DFT results

Q: What does OFR2 give for ZrMgF6 [P4/mmm, #123] (+2.4% (001) biaxial strain)?
A: The volume is 17.2 Å³ per atom.

Q: What does DFT (LDA) give for GeS2 [P3121, #152]?
A: The volume is 21.7 Å³ per atom.
Experimentally, GeS2 (I-42d) has a volume of 22.88 Å³/atom (diffraction).

Task: estimate the MACE-MPA-0 (machine-learned potential) result for ZnHf4C3 [P63/mmc, #194].
Answer: volume 14.5 Å³ per atom

Task: estimate the PET-OMat-S (machine-learned potential) result for Al5Ni2AgCo2 [Amm2, #38].
Answer: volume 12.7 Å³ per atom

Task: estimate the DFT-HSE06 result for CuIn4O7 [C2/m, #12] (external pressure of 8 GPa).
Answer: volume 11.4 Å³ per atom

Q: What does PET-OMAD-S (machine-learned potential) give for CaWAs3 [C2/m]?
A: The volume is 24.4 Å³ per atom.

Q: What does DFT-PBEsol give for Hg2Zn2Cd2S3Se3 [P1, #1] (P1 atomic arrangement with 75% mixed pairs)?
A: The volume is 24.6 Å³ per atom.

Task: estimate the DFT-HSE06 result for CsCdBiBr6 [P-31c].
Answer: volume 42.4 Å³ per atom

Task: estimate the DFT-r2SCAN result for Al7P2AsSb4 [R3m, #160].
Answer: volume 25.8 Å³ per atom

Task: estimate the PET-OMat-S (machine-learned potential) result for Au2YbLiP2 [P-3m1, #164].
Answer: volume 18.4 Å³ per atom

Task: estimate the AM05 result for Sn3SeTe2 [P-3m1, #164].
Answer: volume 30.2 Å³ per atom

Q: What does DFT-r2SCAN give for HgGe3C2 [P3m1]?
A: The volume is 16.8 Å³ per atom.